{"formula": "tetragonal Mo1 O9 Ru1 W1", "sg": "P4mm, #99", "case": "+2% biaxial strain in the (110) plane", "xc": "TPSS", "cell volume per atom [Å³/atom]": 14}
{"formula": "monoclinic C5 Nb1 Ta2 Ti2", "sg": "C2/m, #12", "case": "+2.25% biaxial strain in the (100) plane", "xc": "GGA-PBE", "cell volume per atom [Å³/atom]": 11}
{"formula": "orthorhombic PbSe (lead monoselenide)", "sg": "Cmcm, #63", "case": "at 3 GPa", "xc": "rev-vdW-DF2", "a-axis lattice constant [Å]": 4.188, "lattice parameter b [Å]": 11.58, "c-axis lattice parameter [Å]": 4.421, "D_calc [g/cc]": 8.865, "mean NN distance [Å]": 2.827, "minimum distance from Se to its nearest neighbors [Å]": 2.827, "experiment": "PbSe (rock salt, Fm-3m) at ambient pressure: density = 8.3 g/cm³ (300 K)"}
{"formula": "Sb2Te3 (diantimony tritelluride)", "case": "free-standing 2D crystal", "xc": "r²SCAN", "E_vac − E_CBM [eV]": 3.9}
{"formula": "CdAgZn2", "sg": "Fm-3m", "xc": "DFT-LDA", "DOS within ~0.2 eV of EF [states/eV per atom]": 0.189, "Fermi-surface average of vF [10⁵ m/s]": 15.14}
{"formula": "trigonal Ba1 O8 Sc2 Si2", "sg": "P-3, #147", "xc": "rigid-ion Morse (force field)", "remark": "doubtful: it relaxed to a cell whose proportions differ from the given one's by over 8%; without LO-TO splitting", "ω_max(Γ) [1/cm]": 988}
{"formula": "Cd2ZnS2Se", "sg": "I-4m2", "xc": "DFT-LDA", "cell volume per atom [Å³/atom]": 23}
{"formula": "tetragonal SrTiO3 (strontium titanium trioxide)", "sg": "P4mm, #99", "xc": "rigid-ion Morse (force field)", "cell volume per atom [Å³/atom]": 12, "experiment": "SrTiO3 (Pm-3m): volume = 11.91 Å³/atom (diffraction)"}
{"formula": "trigonal Ge2 Si1 Sn1", "sg": "P3m1, #156", "xc": "GGA-PBE", "lowest Γ-point phonon frequency excluding acoustic modes (imaginary reported as negative) [1/cm]": 41.44}
{"formula": "hexagonal rhenium diboride", "case": "+2% uniaxial strain along [1-100], other dimensions held", "xc": "r²SCAN", "computed band gap [eV]": 0.0}
{"formula": "cubic C1 Si7", "sg": "P-43m, #215", "case": "-3% biaxial strain in the (001) plane", "xc": "r²SCAN", "cell volume per atom [Å³/atom]": 17}
{"formula": "trigonal Bi2 Cl1 P1 Y2", "sg": "P3m1, #156", "xc": "r2SCAN+rVV10", "enthalpy of formation [eV/atom]": -0.9}
{"formula": "Sb2 Sn1 Te4", "case": "free-standing 2D crystal, +1.5% biaxial strain in its plane", "xc": "GGA-PBE", "computed band gap [eV]": 0.5}
{"formula": "SbBN2", "sg": "P-6m2", "xc": "rev-vdW-DF2", "enthalpy of formation [eV/atom]": 1.1}
{"formula": "B2 nickel monoaluminide", "sg": "Pm-3m, #221", "case": "-1% biaxial strain in the (110) plane", "xc": "PET-MAD-S 1.6 (machine-learned potential)", "ΔE vs. the undeformed cell [meV per atom]": 2.474, "avg. in-plane stress (+ = tension) [GPa]": -3.432}
{"formula": "orthorhombic Ir1 Pd1 Si2", "sg": "Pmm2, #25", "case": "on the lattice of IrNiSi2", "xc": "r²SCAN", "DOS within ~0.2 eV of EF [states/eV per atom]": 0.257, "Fermi-surface average of vF [10⁵ m/s]": 6.034}
{"formula": "tetragonal O4 Si1 Sn1", "sg": "I-4, #82", "xc": "PBE0", "computed minimum direct band gap [eV]": 6.104}
{"formula": "HfSSe", "case": "sheet, -1.6% uniaxial strain along a shortest lattice vector", "xc": "HSE", "E_vac − E_CBM [eV]": 4.9}
{"formula": "Nb3 S4 Se4 W1", "case": "free-standing 2D crystal", "xc": "GGA-PBE", "remark": "doubtful", "WF [eV]": 5.5}
{"formula": "AlGaMgO4", "sg": "R3m", "xc": "GGA-PBEsol", "computed band gap [eV]": 2.7}
{"formula": "rhombohedral Cl1 Cu3 S3 Te1", "sg": "R3m, #160", "case": "-0.8% biaxial strain in the (10-10) plane", "xc": "GGA-PBE", "remark": "doubtful", "average electronic part of the relative permittivity": 10.21, "polarization-averaged long-wavelength refractive index": 3.195}
{"formula": "trigonal Al1 Ga5 N6", "sg": "P3m1, #156", "case": "-2.4% biaxial strain in the (0001) plane", "xc": "GGA-PBEsol", "a-axis lattice constant [Å]": 3.094, "c-axis lattice parameter [Å]": 15.65, "D_calc [g/cc]": 5.886, "mean NN distance [Å]": 1.907, "minimum distance from N to its nearest neighbors [Å]": 1.887, "largest N–ligand distance in the first coordination shell [Å]": 1.949}
{"formula": "rhombohedral Cd1 O2 Zn1", "sg": "R3m, #160", "xc": "r²SCAN", "bulk modulus K [GPa]": 121}
{"formula": "monoclinic Pd1 Pt1 Si4 Ti2", "sg": "Pm, #6", "case": "-3.6% biaxial strain in the (100) plane", "xc": "MACE-MPA-0 (machine-learned potential)", "remark": "doubtful: it relaxed to a cell whose proportions differ from the given one's by over 8%", "ΔE vs. the undeformed cell [meV per atom]": -2.023, "avg. in-plane stress (+ = tension) [GPa]": 0.390}